A15 Cr₃Ge; PBEsol; atomic volume 12 Å3/atom
BaCaPtAs₂ (C2/m, no. 12); r2SCAN; atomic volume 27 Å3/atom
silicon(IV) oxide (P2₁3, no. 198); r2SCAN0; atomic volume 15 Å3/atom [experiment: volume 15.29 Å³/atom (diffraction)]
HfTi₄As₃ (Pnma, no. 62); r2SCAN; atomic volume 17 Å3/atom
Sr₃VSb₃ (P1̄, no. 2); r2SCAN; atomic volume 33 Å3/atom
NaNd₂Ir₃O₁₁ (Pn3̄, no. 201); r2SCAN; atomic volume 12 Å3/atom
U₃N₅ (Fdd2, no. 43); r2SCAN; atomic volume 14 Å3/atom
Fe₁₃Pt₃ (Amm2, no. 38); r2SCAN; atomic volume 13 Å3/atom
Ag₂PtMoTe₆ (P3, no. 143); r2SCAN+rVV10; atomic volume 26 Å3/atom
Ag2NbO3 (P-3); r2SCAN; atomic volume 14 Å3/atom
Zn4SiN4 (Cmc21); r2SCAN; atomic volume 13 Å3/atom
Mn₃Pd (Pm3̄n, no. 223); r2SCAN; atomic volume 15 Å3/atom